Simulation summary

1. wurtzite MgO [P63mc]: GGA-PBEsol lowest q = 0 optical phonon frequency ν_opt (minus sign if imaginary) 192.2 cm^-1, ⟨ε∞⟩ 3.010 [observed: MgO (phase not stated): electronic permittivity 2.95 (square of refractive index, labelled sodium D line)]
2. sphalerite (ZnS), +1.2% shear strain between [001] and [110]: GGA-PBEsol (remark: without LO-TO splitting) top zone-centre optical mode 280 cm^-1 [observed: unstrained ZnS (F-43m): highest zone-centre phonon 277 cm⁻¹ (Raman scattering at room temperature)]
3. Ta6MnCoC8 [C2/m], +2% biaxial strain in the (100) plane, other dimensions held: GGA-PBEsol average nearest-neighbour interatomic distance 1.894 Å, minimum distance from Co to its nearest neighbors 2.091 Å, distance from Co to its farthest first-shell neighbor 2.091 Å
4. LiCaMg2 [P4/mmm], +3.6% biaxial strain in the (001) plane, other dimensions held: GGA-PBE (remark: doubtful) energy relative to the unstrained structure 10.78 meV/atom
5. PtPd2CoSi4 [Pm]: LDA density of states within about 0.2 eV of the Fermi energy 0.244 states/eV per atom
6. HfSnO4 [I41/amd]: PBE+D3(BJ)-ATM ⟨ε∞⟩ 4.929, n∞ (orientational average) 2.220, double refraction (ne − no) 0.231
7. ordered Li0.8Na0.2F [I4/mmm], +3.38% shear strain between [001] and [100]: PBE+D4 hole conductivity effective mass (directional harmonic mean) 2.314 m_0
8. TiWNi3Al3 [R3m], +1.2% shear strain between [11-20] and [0001]: EAM (force field) energy relative to the unstrained structure 0.054 meV/atom, shear stress 0.101 GPa
9. W6MoN7 [P-6m2], +3% biaxial strain in the (11-20) plane: GGA-PBEsol density of states within about 0.4 eV of the Fermi energy 0.546 states/eV per atom, energy relative to the unstrained structure 38.20 meV/atom, mean biaxial stress (tension positive) 16.95 GPa
10. ordered FeSe0.25Te0.75 [P4mm], -3% uniaxial strain along [100]: LDA density of states within about 0.2 eV of the Fermi energy 0.658 states/eV per atom, near-EF spin polarization 20.22 %, maximum local spin moment 2.312 μB
11. cubic K3Sb [Fm-3m], at 1.5 GPa: MACE-MPA-0 (machine-learned potential) lowest q = 0 optical phonon frequency ν_opt (minus sign if imaginary) 87.34 cm^-1
12. ordered Ga4Sn0.5Ge0.5O8 [P-1]: MACE-MPA-0+D3(BJ) (machine-learned potential) bulk modulus 147 GPa
13. ordered CdS0.5Se0.5 [P3m1], +1.5% biaxial strain in the (11-20) plane: MACE-MPA-0 (machine-learned potential) (remark: without LO-TO splitting) top zone-centre optical mode 233 cm^-1
14. ordered Ba0.5Sr0.5TiO3 [P4/mmm], at 1.5 GPa: PBEsol+U (remark: doubtful) hole conductivity effective mass (directional harmonic mean) 1.104 m_0
15. ordered Sn0.5Si0.5O2 [F-43m]: PBE+U atomic volume 22.8 Å3/atom
16. InGaAlSb3 [P3m1]: r²SCAN atomic volume 31.2 Å3/atom